GaAl2PAs2 in Imm2, (010) surface, 12.0 Å film
functional: LAK
CBM depth below vacuum: 3.92 eV

CdBrI, sheet, under -0.8% of biaxial strain in its plane
functional: GGA-PBEsol
remark: doubtful
CBM depth below vacuum: 3.79 eV

ZnCdTe2 in P-4m2
functional: bond-order (force field)
mixing energy relative to ZnTe and CdTe in the F-43m structure: 5.563 meV per atom

YCBr in C2/m, no. 12
functional: PBE+D3(BJ)
a: 6.935 Å
length of lattice vector b: 3.750 Å
lattice parameter c: 9.930 Å
mass density: 4.719 g/cm³
mean nearest-neighbor separation: 2.174 Å
β angle of the conventional unit cell: 99.72 deg
experiment: a = 6.953 Å (on the paper's own axes)